{"formula": "CdAgPO₄", "sg": "I4̄", "xc": "AM05", "mean electronic relative permittivity": 3.161, "long-wavelength refractive index (mean over directions)": 1.778, "birefringence (extraordinary less ordinary index)": -0.039}
{"formula": "NiSnO₃", "sg": "R3c", "xc": "DFT-LDA", "remark": "not the ground state; doubtful: it includes the strain energy of another functional's geometry", "energy of formation [eV/atom]": -1.54}
{"formula": "YOsGe₃", "sg": "I4mm", "xc": "DFT (PBEsol)", "lowest optical phonon at the zone centre (negative if imaginary) [cm⁻¹]": 93.06}
{"formula": "H₄SnP₂F₂", "sg": "C2/m", "case": "-2% (001) biaxial strain", "xc": "rVV10", "remark": "without LO-TO splitting", "top optical phonon [cm-1]": 2402}
{"formula": "Ca₃Fe₂PbO₉", "sg": "P3̄m1", "xc": "DFT (r2SCAN)", "density [g/cm³]": 5.129, "mean distance to the nearest neighbour [Å]": 1.980, "lattice constant a [Å]": 5.339, "mean distance from the Ca site to its 12 nearest neighbours [Å]": 2.691}
{"formula": "BaO₂", "sg": "Cmcm", "xc": "GAM", "remark": "doubtful: it relaxed to a cell whose proportions differ from the given one's by over 8%; without LO-TO splitting", "top optical phonon [cm-1]": 833, "observed": "BaO2 (I4/mmm): highest zone-centre phonon = 843 cm⁻¹ (powder, Raman)"}
{"formula": "Fe₄Al₃Si", "sg": "P4/mmm", "xc": "WC", "density of states within about 0.2 eV of the Fermi level [states/eV per atom]": 1.009, "spin polarisation near the Fermi level [%]": -43.02, "largest spin moment on one atom [μB]": 0.649}
{"formula": "BaMgZn", "sg": "P4/nmm", "xc": "DFT (r2SCAN)", "volume [Å³/atom]": 31.7}